Calculated properties

Compound, Symmetry, Method, Volume per atom [A^3/atom], observed
Al2RuTc, "Fm-3m, no. 225", PBEsol, 13.5, -
CuNaS, "P63/mmc, no. 194", r2SCAN+rVV10, 17.3, -
Nb2SnSe4, "R-3m, no. 166", r2SCAN+rVV10, 22.9, -
Ga2Sr, "P6/mmm, no. 191", r2SCAN, 25.7, -
Ti3MgN4, "Cmmm, no. 65", r2SCAN, 9.6, -
SnF2, Fm-3m, r2SCAN, 16.5, SnF2 (P212121): volume = 18.11 Å³/atom (diffraction)
Sn2AuLi2, "I41/amd, no. 141", r2SCAN, 20.7, -
InCuPd4Ge, "P4/mmm, no. 123", r2SCAN, 15.7, -